Simulation summary

According to revPBE, the Si₂CGe(112̄0) surface [R3m, rhombohedral] (slab thickness = 6.9 Å) has a calculated E_gap of 0.00 eV.

At the r2SCAN+D3(BJ) level, an isolated sheet of MoWS₂Se₂ [Cm, monoclinic] (number of layers: 1) shows a calculated E_gap of 1.73 eV. Experiment gives MoWS2Se2 (alloy, P63/mmc) an optical gap of 1.74 eV (nanostructure, UV-Vis absorbance).